At the HSE06 hybrid DFT level, rutile CrO2 in P42/mnm shows a largest spin moment on one atom of 2.276 μB.

According to DFT (PBEsol), NiFe in Pmmn has a longest distance from Fe to its first shell of neighbours of 2.576 Å.

At the PBE+U level, EuRu4P12 in Im-3 (remark: doubtful) shows a density of states within about 0.4 eV of the Fermi level of 0.270 states/eV per atom and a spin polarisation near the Fermi level of 3.10 %.

According to DFT (PBE), Na3Li3As2 in P3m1 has an elastic constant C13 of 6.94 GPa, an elastic constant C33 of 66.37 GPa and an elastic constant C44 of 7.78 GPa.

According to r²SCAN+D3(BJ), Sn4Se5S3 in Cm (+1% uniaxial strain along [100], other dimensions held) has a calculated smallest direct gap of 0.672 eV.

At the r2SCAN meta-GGA level, MgZn2O3 in Imm2 (at 15 GPa) (remark: doubtful) shows a hole mass (harmonic mean over directions) of 0.828 m_e.

According to SevenNet-0 (machine-learned potential), polarite (BiPd) (ε_[100] = +1%, uniaxial) has a volume of 22.0 Å³/atom. In the lab, unstrained BiPd (Cmc21) shows a volume of 20.90 Å³/atom (diffraction).

At the DFT (PBEsol) level, Mn2SbAs in P-6m2 shows a density of 7.542 g/cm³, a mean distance to the nearest neighbour of 2.541 Å, a lattice constant a of 3.744 Å, a lattice constant c of 5.560 Å and a mean distance from the Sb site to its 6 nearest neighbours of 2.633 Å.

According to DFT (PBEsol), AgGaOS in P3m1 has a density of states within about 0.2 eV of the Fermi level of 0.388 states/eV per atom and a mean Fermi velocity of 2.569 10⁵ m/s.

According to DFT (PBE), a 2D slab of Hf2TiS3Se3 has a lowest optical phonon at the zone centre (negative if imaginary) of 51.94 cm⁻¹.

According to non-SCC DFTB (tight binding), quartz (SiO2) in P3_121 (+1.2% (0001) biaxial strain) has an energy relative to the unstrained cell of 0.828 meV/atom and a mean in-plane stress, positive in tension of 0.873 GPa.

According to rev-vdW-DF2, GeS in R3m (-1% biaxial strain in the (0001) plane) has a lattice constant a of 3.760 Å, a lattice constant c of 9.953 Å, a density of 4.280 g/cm³, a mean distance to the nearest neighbour of 2.543 Å, a shortest distance from Ge to its first shell of neighbours of 2.543 Å and a longest distance from Ge to its first shell of neighbours of 2.543 Å. As measured, unstrained GeS (amorphous) has a density of 3.31 g/cm³ (red-brown form, specific gravity).

According to DFT (PBE), MgZnO2 in R3m (+0.5% (0001) biaxial strain) has an energy relative to the unstrained cell of 0.397 meV/atom and a mean in-plane stress, positive in tension of 1.220 GPa.

At the EAM (force field) level, Fe5Co2Ni3 in P4/mmm shows an elastic constant C44 of 98.01 GPa.

According to B3LYP, YAlO3 in R32 has a calculated smallest direct gap of 6.329 eV.

According to PBE0, Li4InVO6 in Cm (+1% (001) biaxial strain) has a calculated smallest direct gap of 4.905 eV.